AgInSnSe4 (I-4) | r2SCAN+rVV10 | lattice contribution to the thermal conductivity along a at 300 K (Boltzmann transport, r2SCAN functional): 2.01 W/(m K) | BTE-calculated b-direction phonon thermal conductivity κ$_{ph}$ at 300 K in r2SCAN: 2.01 W/(m K) | phonon thermal conductivity along the c axis at 300 K from r2SCAN Boltzmann transport calculations: 2.03 W/(m K) | κ-weighted median phonon MFP (r2SCAN, BTE, 300 K): 63.1 nm | r2SCAN-BTE orientationally averaged lattice thermal conductivity at 300 K in the isotopically pure limit: 2.03 W/(m K) | relative weight of four-phonon processes in the scattering of heat-conducting phonons at 300 K (r2SCAN Boltzmann transport): 19.3 %; vs experimental value: AgInSnSe4 (alloy, I-42d): thermal conductivity = 0.47 W/(m K) (295 K)